We ran r²SCAN on trigonal LaGaTeO$_{6}$ (P312) and found that its rigidity modulus is 60 GPa and its Young's modulus is 158 GPa.
We ran HSE06 on hexagonal InAlS$_{3}$ (P6$_{1}$) and found that its computed band gap is 3.5 eV.
When trigonal BaGeTeO$_{6}$ (P312) is calculated with r²SCAN+U, the computed band gap is 3.9 eV.
Measurements on MnTiO3 (R-3) find a bulk modulus of 170 GPa. When MnTiO$_{3}$-I is calculated with r²SCAN, the bulk modulus B$_{0}$ is 178 GPa.
We ran r²SCAN's bands fitted to HSE06's (with spin-orbit coupling) on orthorhombic SrBiO$_{2}$Cl (Cmcm) and found that its HSE06+SOC band gap of the bands used is 4.27 eV.
We ran HSE06, without spin-orbit coupling on hexagonal Li$_{8}$SiO$_{6}$ (P6$_{3}$cm) and found that its computed photodiode band gap is 6.46 eV.
We ran r²SCAN on orthorhombic ordered InAs$_{0.75}$P$_{0.25}$ (Pmm2) and found that its r2SCAN λ$_{ep}$ at a hole doping of 0.1 h⁺/atom is 0.26, its Allen–Dynes log-average phonon frequency (0.1 holes/atom, r2SCAN) is 11.6 meV, its T$_{c}$ (anisotropic, r2SCAN, 0.1 holes/atom) is 0.0 K and its superconducting T$_{c}$ at 0.1 holes/atom (r2SCAN) is 0.0 K.
When the (10-12) surface of HfZr2C3 (P-3m1) is calculated with r²SCAN, the E$_{surf}$ is 1.8 J/m^2.
When Cu2VO3(AsO4) (Cc) (gap: HSE06, wavelength: 319, period: 87, width: 26, height: 131) is calculated with Meep, on r²SCAN+U with the gap of HSE06, the extinction ratio of the wire-grid polariser at a wavelength of 319 nm is 1.5 dB and the pass-axis transmittance of the wire grid at 319 nm is 92 %.
We ran r²SCAN on the (10$\bar{1}$0) surface of hexagonal Mg$_{3}$Pd (P6$_{3}$/mmc) and found that its E$_{surf}$ is 1.0 J/m^2.
We ran r²SCAN+rVV10 on BaMgF4 (Cmc21) and found that its net magnetic moment μ is 0.0 μ_B/atom.
We ran r²SCAN+U on Pr2CuFeO6 (P21/c) and found that its MFP above which phonons contribute half of κ$_{L}$ at room temperature from the Boltzmann transport equation with r²SCAN+U is 47.3 nm and its four-phonon contribution to the total scattering rate of heat-carrying phonons at room temperature (BTE, r2SCAN+U) is 4.3 %.
When chalcopyrite ZnSnAs$_{2}$ (I$\bar{4}$2d) is calculated with derived from AMSET without the carriers' screening of phonons (r²SCAN's bands fitted to HSE06's, with spin-orbit coupling), and from the phonons' Boltzmann equation (r²SCAN+rVV10), the peak p-type ZT at 600 K with the lattice thermal conductivity scaled from 300 K is 0.241.
In the lab, GaSe (P63/mmc) shows a volume of 24.24 Å³/atom (diffraction). We ran optB86b-vdW on β-GaSe (P63/mmc) and found that its volume per atom is 25 A^3/atom.
When tetragonal RaCa$_{3}$Ti$_{4}$O$_{12}$ (P4/mmm) is calculated with r²SCANh, the computed SOC-corrected band gap is 2.93 eV, the crystal density is 5.13 g cm⁻³ and the decomposition energy (negative if stable) is 62 meV atom⁻¹.
We ran Boltzmann equation in the hybrid HSE06 on triclinic CuV$_{2}$O$_{6}$ (P$\bar{1}$) (remark: without scattering by spins) and found that its max-to-min anisotropy ratio of the phonon thermal conductivity at room temperature from HSE06 BTE calculations is 2.52, its lowest principal lattice thermal conductivity κ$_{lat}$ at room temperature with the HSE06 hybrid functional is 2.32 W/(m·K) and its average lattice thermal conductivity at room temperature from the Boltzmann transport equation (HSE06) is 4.16 W/(m·K).
When CdAlSbTe (R3m) is calculated with AMSET without the carriers' screening of phonons (r²SCAN's bands fitted to HSE06's, with spin-orbit coupling), the Seebeck coefficient calculated with AMSET at 600 K and an electron concentration of 10¹⁹ cm⁻³ is -322 μV/K and the intrinsic electron–polar-phonon scattering rate at 600 K is 41.0 per ps.
When orthorhombic MgCd$_{2}$Se$_{2}$S (Cmc2$_{1}$) is calculated with TASK, the computed E$_{g}$,dir^TASK − E$_{g}$,fund^TASK is 0.00 eV.
When CdZnTeSe (R3m) (temperature: 300, mass of: Cd, mass: 65.4) is calculated with Boltzmann equation in r²SCAN, with Cd's mass set to 65.4, the average lattice thermal conductivity at room temperature (BTE, r2SCAN) with the atomic mass of one element changed is 8.27 W/(m·K), the largest principal value of the r2SCAN BTE lattice thermal conductivity tensor at room temperature with the mass of one element artificially altered is 8.68 W/(m·K), the smallest principal component of the lattice thermal conductivity tensor at room temperature from the Boltzmann transport equation with r²SCAN and a modified mass for one element is 7.43 W/(m·K), the κ$_{lat}$ anisotropy ratio (max/min) at room temperature from the r2SCAN phonon BTE with mass substitution on a single element is 1.17, the direction-averaged κ$_{L}$ at room temperature without isotope scattering (r2SCAN phonon BTE, modified atomic mass for one element) is 8.44 W/(m·K) and the average frequency-normalised phonon broadening at room temperature from Boltzmann transport in r2SCAN with a modified mass for one element is 1.38 %.
We ran an independent-particle absorption spectrum (r²SCAN, shifted to HSE06's gap) on CaHf(BO3)2 (R-3) (gap: HSE06, wavelength: 589, thickness: 500) and found that its computed energy of the absorption threshold above the fundamental gap is 0.06 eV, its refractive index at 589 nm is 1.77 and its refractive-index anisotropy at 589 nm is 0.069.
When monoclinic Ag$_{2}$ZrF$_{7}$ (C2/c) is calculated with r²SCAN+rVV10 (remark: the magnetic order is undecided), the net magnetic moment μ is 0.1 μ_B/atom.
When orthorhombic BiRhO$_{3}$ (Pnma) is calculated with r²SCAN+rVV10, the crystal density is 9.92 g cm⁻³, the decomposition energy (negative if stable) is 26 meV atom⁻¹ and the atomisation energy per atom is 4.52 eV/atom.
We ran Boltzmann equation in r²SCAN, with Hg's mass set to 112.4 on monoclinic Hg$_{2}$Ge$_{2}$AsP$_{3}$ (C2) (temperature: 300, mass of: Hg, mass: 112.4) (remark: without scattering by electrons) and found that its average lattice thermal conductivity at room temperature (BTE, r2SCAN) with the atomic mass of one element changed is 2.99 W/(m·K), its largest principal value of the r2SCAN BTE lattice thermal conductivity tensor at room temperature with the mass of one element artificially altered is 3.16 W/(m·K), its smallest principal component of the lattice thermal conductivity tensor at room temperature from the Boltzmann transport equation with r²SCAN and a modified mass for one element is 2.90 W/(m·K), its κ$_{lat}$ anisotropy ratio (max/min) at room temperature from the r2SCAN phonon BTE with mass substitution on a single element is 1.09, its direction-averaged κ$_{L}$ at room temperature without isotope scattering (r2SCAN phonon BTE, modified atomic mass for one element) is 3.00 W/(m·K) and its lattice thermal conductivity along the a axis at room temperature from the Boltzmann transport equation in r2SCAN with the atomic mass of one element changed is 2.96 W/(m·K).
When B2 FeCo (Pm-3m) is calculated with r²SCAN, the imaginary part of the interband dielectric function averaged over 800–2500 nm is 12.2, the ⟨σ$_{abs}$⟩/V over the 700–1350 nm band for a small sphere in H₂O is 6.44 μm² per μm³ and the ⟨σ$_{abs}$⟩/V over the 400–700 nm band for a small sphere in H₂O is 13.3 μm² per μm³.